First-principles data

| Crystal | Space group | Theory | Mean atomic volume [A^3/atom] | measured |
|---|---|---|---|---|
| Ho8Cr7TaO32 | I-42m | r2SCAN+U | 13 | - |
| CuHg2GaTe4 | I-42m | r2SCAN | 31 | - |
| monoclinic zinc metasilicate pyroxene | - | r2SCAN | 11 | volume 11.05 Å³/atom (diffraction) |
| chalcopyrite MgSnAs2 | I-42d | r2SCAN+rVV10 | 27 | - |